Calculations on H2Pb2SOI2 in Cm with r2SCAN (remark: doubtful: it includes the strain energy of another functional's geometry) yield an energy of formation of -0.80 eV/atom. Calculations on Al4N3P in Cm with PET-MAD-S 1.6+D3(BJ) (machine-learned potential) yield a shear modulus (Hill average) of 96.15 GPa, a Young's modulus (Hill average) of 240.4 GPa, a Poisson's ratio (Hill average) of 0.250, a Vickers hardness (empirical estimate) of 14.52 GPa, a longitudinal speed of sound in a polycrystal of 9.739 km/s and a transverse speed of sound in a polycrystal of 5.624 km/s. With Stillinger-Weber (force field), we obtain for 9R-ZnS in R3m a volume of 19.8 Å³/atom. When ZnS (16-layer polytype, P63mc) is measured, the volume is 19.78 Å³/atom (diffraction). Calculations on InNbO4 in Pnc2 (+2.4% biaxial strain in the (001) plane, other dimensions held) with r2SCAN+D3(BJ) yield a calculated band gap of 3.60 eV. Calculations on TiSi2-type RuAl2 ((100) in-plane biaxial strain of -0.5%) with r2SCAN yield an energy relative to the unstrained cell of 0.902 meV/atom and a mean in-plane stress, positive in tension of -2.122 GPa. With r2SCAN, we obtain for Rb2KTeH in P4/mmm (+1% uniaxial strain along [100]) a lattice constant c of 5.439 Å, a density of 3.307 g/cm³, a mean distance to the nearest neighbour of 2.984 Å, a shortest distance from H to its first shell of neighbours of 2.719 Å, a longest distance from H to its first shell of neighbours of 2.810 Å and a mean transverse strain of -0.125 %. With RPA@r2SCAN, we obtain for L12 Ni3Sn an energy of formation of -0.21 eV/atom. As measured, Ni3Sn (P63/mmc) has a formation enthalpy of -97.3 kJ/mol (298 K). With LDA, we obtain for GaAlAsBi in P3m1 (on the lattice of GaAlAsSb) a density of states within about 0.2 eV of the Fermi level of 0.110 states/eV per atom. Calculations on CdPbS2 in P4/mmm with HSE06 yield a volume of 23.5 Å³/atom. With WC, we obtain for TaMoRuPt in Pmmm a density of states within about 0.2 eV of the Fermi level of 0.731 states/eV per atom and a mean Fermi velocity of 5.708 10⁵ m/s. Calculations on Fr3CsPt2H4 in Amm2 ((100) in-plane biaxial strain of -1.5%) with HSE06 yield a longest distance from Fr to its first shell of neighbours of 3.724 Å. Calculations on MoP in P-6m2 (+1.5% biaxial strain in the (0001) plane) with r2SCAN yield a phonon-limited resistivity at 300 K of 12.0 μΩ cm. With HSE06, we obtain for WSn3S6Te2 in P3m1 a calculated band gap of 0.00 eV. With PET-OMat-S (machine-learned potential), we obtain for RhNiP in F-43m (remark: without LO-TO splitting) a top optical phonon of 334 cm-1. Calculations on Mg6ZnGa in Pm-3 with r2SCAN yield an energy of formation of -0.02 eV/atom. With M06-2X, we obtain for PdSe2Br6 in P-1 (at 1 gigapascals) a calculated band gap of 4.64 eV. With WC, we obtain for CaAg2Te2 in P-3m1 a hole mass (harmonic mean over directions) of 0.223 m_e, an elastic constant C11 of 70.85 GPa, an elastic constant C12 of 52.90 GPa, an elastic constant C13 of 41.08 GPa and an elastic constant C33 of 75.68 GPa. With HSE06+D3(BJ), we obtain for GeTe2 in P21/c (on the lattice of SiTe2) a calculated band gap of 0.49 eV. Experiment gives GeTe2 (phase not stated) an optical gap of 0.81 eV (film, annealed at 120 °C, partly crystallised, Tauc plot). With MS-B86bl, we obtain for In4TeN3 in Pm-3m an energy of formation of 0.99 eV/atom. With vdW-DF3-opt2, we obtain for TaSbO5 in P4/n a volume of 13.3 Å³/atom. With PET-OMAD-S (machine-learned potential), we obtain for Ga2BP3 in Cmc2_1 a volume of 16.7 Å³/atom. With MVS, we obtain for Be2CuInS4 in I-42m a hole mass (harmonic mean over directions) of 0.701 m_e. With PET-MAD-S 1.6 (machine-learned potential), we obtain for Sc2N in P63mc (+3.6% biaxial strain in the (11-20) plane, other dimensions held) (remark: without LO-TO splitting) a top optical phonon of 430 cm-1. With HSE06, we obtain for LiBSe2 in I-42d a calculated smallest direct gap of 2.812 eV. Calculations on Ba3CdN2O in P4/mmm with HSE06 yield an energy of formation of -0.90 eV/atom. Calculations on Ni2AuCu in Cmmm with PET-OMat-S (machine-learned potential) yield a lowest optical phonon at the zone centre (negative if imaginary) of 72.56 cm⁻¹. Calculations on BaSr2Sb2 in P-3m1 with PBEsol+D3 yield a mean electron mass of 0.39 m_e. With r2SCAN, we obtain for Cr3Si in Fm-3m (on the lattice of Co3Si) (remark: doubtful; without LO-TO splitting) a top optical phonon of 441 cm-1. With PBEsol, we obtain for Cs5AuO2Se in P4/mmm a mean electronic relative permittivity of 3.729 and a long-wavelength refractive index (mean over directions) of 1.931. Calculations on CsNbTeO6 in P312 with RPA@r2SCAN yield an energy of formation of -1.95 eV/atom. With r2SCAN, we obtain for SiO2 in C222_1 (+4.5% strain along the [001] axis, no transverse cell relaxation) (remark: doubtful: the cell's symmetry or starting geometry may have kept it from a lower structure) a calculated band gap of 6.19 eV. Experimentally, unstrained SiO2 (quartz, P3121) has a band gap of 9.0 eV (approximate). Calculations on Fr2RbBiH6 in Fm-3m with N12 yield a hole mass (harmonic mean over directions) of 1.039 m_e.